{"compound": "IrPt3Rh4", "space_group": "R-3m, rhombohedral", "method": "PET-OMat-S (machine-learned potential)", "lowest ω_opt(Γ) (< 0 if imaginary) [cm⁻¹]": 97.68}
{"compound": "magnesium carbodiimide", "space_group": "R-3m, rhombohedral", "system": "at 16 GPa", "method": "DFT-PBEsol", "effective mass of electrons [m_0]": 0.95}
{"compound": "PtSeO4", "space_group": "I-4, tetragonal", "method": "DFT-PBEsol", "stiffness matrix element C44 [GPa]": 21.88, "VRH Poisson's ratio": 0.239, "polycrystalline P-wave velocity [km s⁻¹]": 3.745, "aggregate shear-wave velocity VS [km s⁻¹]": 2.194, "θD from elastic constants [K]": 304.5}
{"compound": "BaScSb", "space_group": "P4/nmm, tetragonal", "method": "DFT-PBEsol", "remark": "doubtful: the average over energy may be far from the value at the Fermi level itself, and can even change the other way", "D(E) averaged from about 0.4 eV below to about 0.4 eV above EF [states/eV per atom]": 1.353}
{"compound": "TaNi2Ga", "space_group": "P4/mmm, tetragonal", "method": "DFT-PBEsol", "stiffness matrix element C13 [GPa]": 176.4, "stiffness matrix element C33 [GPa]": 262.5, "stiffness matrix element C44 [GPa]": 124.9, "isotropically averaged Drude plasma energy [eV]": 6.235, "basal-plane Drude plasma energy ħω_p [eV]": 6.692, "intraband plasma frequency ωp (E ∥ c) [eV]": 5.201}
{"compound": "Nb2TaMo", "space_group": "Fm-3m", "method": "hybrid DFT (HSE06)", "formation energy from the elements [eV atom⁻¹]": -0.04}
{"compound": "Ba3Lu2O7", "space_group": "I4/mmm, tetragonal", "method": "DFT (r2SCAN)", "lowest ω_opt(Γ) (< 0 if imaginary) [cm⁻¹]": 59.47}
{"compound": "ScCoC2", "space_group": "Amm2, orthorhombic", "method": "r2SCAN+rVV10", "D(E) averaged from about 0.4 eV below to about 0.4 eV above EF [states/eV per atom]": 0.398}
{"compound": "In3Al2AsSb4", "space_group": "R3m, rhombohedral", "system": "(10-10) in-plane biaxial strain of -2%", "method": "DFT-PBEsol", "total energy per atom referenced to zero strain [meV atom⁻¹]": 6.987, "mean in-plane stress σ∥ (positive = tensile) [GPa]": -1.861}
{"compound": "PdAuNiSn", "space_group": "P3m1, trigonal", "method": "MACE-MPA-0 (machine-learned potential)", "lowest ω_opt(Γ) (< 0 if imaginary) [cm⁻¹]": 74.54}
{"compound": "double perovskite strontium magnesium molybdenum oxide", "space_group": "I4/m, tetragonal", "method": "DFT (r2SCAN)", "theoretical band-gap energy [eV]": 2.56, "expt.": "band gap 2.7 eV (powder, diffuse reflectance)"}
{"compound": "Al2Sn3SiO11", "space_group": "P1, triclinic", "method": "SevenNet-0+D3(BJ) (machine-learned potential)", "GH [GPa]": 17.94, "Young's modulus (Voigt–Reuss–Hill average) [GPa]": 46.44, "highest zone-center phonon frequency of the computed cell [cm⁻¹]": 930.5, "VRH Poisson's ratio": 0.294}